Simulation summary

ordered W0.5Mo0.5Co3 (P-6m2), [11-20] axis strained uniaxially by -2% by EAM (force field) → E(ε) − E(0) -29.04 meV per atom, uniaxial stress σ (positive in tension) 7.487 GPa
barium calcium mercury oxide (BaCaHg2O4) (P4/mmm) by MACE-MPA-0 (machine-learned potential) → elastic stiffness constant C11 186.7 GPa, elastic stiffness constant C12 137.9 GPa, elastic stiffness constant C13 16.44 GPa, elastic stiffness constant C33 118.0 GPa, elastic stiffness constant C44 -11.81 GPa
4H-SiC, biaxially strained by +2% in the (0001) plane by GW (G₀W₀@PBE) → calculated smallest direct gap 4.215 eV; vs measured: unstrained SiC (3C, F-43m): smallest direct gap = 6.0 eV (298 K)
Mg6TeSeO12 (R-3) by PBEsol → enthalpy of formation -2.1 eV atom⁻¹
PbTiO2S (Pmm2), at p = 9 GPa by PBEsol → cell length a 3.826 angstrom, unit cell dimension b 4.720 angstrom, unit-cell edge length c 3.963 angstrom, crystallographic density D_x 7.404 g/cc, average distance from each atom to its closest neighbor 2.118 angstrom, d_min(Ti–first shell) 1.789 angstrom
AlB2-type ScB2 (P6/mmm) by r2SCAN (remark: doubtful: it includes the strain energy of another functional's geometry) → enthalpy of formation -0.9 eV atom⁻¹; vs measured: formation enthalpy = -307 kJ/mol (AlB2 type, solution calorimetry)
intermetallic Ru7Rh2Pt5 (P3m1), ε_biax = +2.4% in the (10-10) plane, all other strains zero by PBEsol → electronic density of states near the Fermi level (within about 0.4 eV) 1.243 states/eV per atom, E(ε) − E(0) 32.54 meV per atom, average in-plane stress (tensile positive) 14.61 GPa
MoReS2Se2 (P-6m2) by PBE+D3(BJ) → cell length a 3.155 angstrom, unit-cell edge length c 12.53 angstrom, crystallographic density D_x 7.751 g/cc, average distance from each atom to its closest neighbor 2.469 angstrom, d_min(Mo–first shell) 2.403 angstrom, longest Mo bond length in the first coordination shell 2.403 angstrom
InGaNSb (R3m), biaxially strained by +2% in the (0001) plane by MACE-MPA-0 (machine-learned potential) → E(ε) − E(0) 5.017 meV per atom, average in-plane stress (tensile positive) 1.813 GPa
CaMgAsBr (Pmm2), at 3 GPa by PBE → crystallographic density D_x 3.796 g/cc, average distance from each atom to its closest neighbor 2.732 angstrom, d_min(Ca–first shell) 2.732 angstrom, longest Ca bond length in the first coordination shell 2.963 angstrom, volume change -28.47 %
Hg7SeSTe5 (Cm), biaxially strained by +0.75% in the (001) plane by LDA → E(ε) − E(0) 0.835 meV per atom, average in-plane stress (tensile positive) 0.581 GPa
yttrium indium gallium nitride (YIn2GaN4) (Pmm2) by MACE-MPA-0 (machine-learned potential) → V/N 13 Å³ per atom
CdZnSSe (P3m1) by HSE06 → calculated E_gap 1.8 eV; vs measured: Cd0.5Zn0.5S0.5Se0.5 (wurtzite, P63mc): band gap = 2.45 eV (film, 300 K, optical transmission)
Sn2OF2 (C2/m) by rev-vdW-DF2 → electron effective mass m* 0.78 mₑ
tantalum tin telluride (Ta3SnTe6) (P63/mcm) by WC (remark: doubtful: it includes the strain energy of another functional's geometry) → enthalpy of formation -0.3 eV atom⁻¹
intermetallic Ag2AuSn (P3m1), biaxially strained by +1.5% in the (0001) plane by vdW-DF-cx → V/N 20 Å³ per atom
intermetallic Co2RhPt (P3m1), fixed Ru2RhPt cell by PBE → net spin moment 1.1 μ_B/atom
In4PN3 (P-43m) by AM05 → enthalpy of formation 0.0 eV atom⁻¹
ordered Hf0.25Ti0.75O2 (C2/m), [010] axis strained uniaxially by +1.5% by GFN1-xTB (tight binding) → calculated smallest direct gap 1.382 eV
manganese platinum sulfide (MnPtS2) (P-3m1) by SevenNet-l3i5 (machine-learned potential) (remark: not the ground state) → maximum zone-centre phonon frequency ω_max of the modelled cell 313.4 cm-1
manganese telluride (MnTe) (P63/mmc) by PBE (remark: doubtful: it relaxed to a cell whose proportions differ from the given one's by over 8%) → V/N 23 Å³ per atom; vs measured: MnTe (Fm-3m): volume = 26.73 Å³/atom (diffraction)
Zn2STe (P63mc) by HSE06 → calculated smallest direct gap 1.292 eV
VSe2 (P-3m1) by PBE+D3(BJ) (remark: not the ground state) → basal-plane resistivity scaling figure of merit (ρ_0λ) 12.32 10⁻¹⁶ Ω m²
calcium zirconium titanium oxide (Ca2ZrTiO6) (P4/mmm) by PBEsol (remark: doubtful) → hole effective mass (harmonic mean over directions) 1.441 mₑ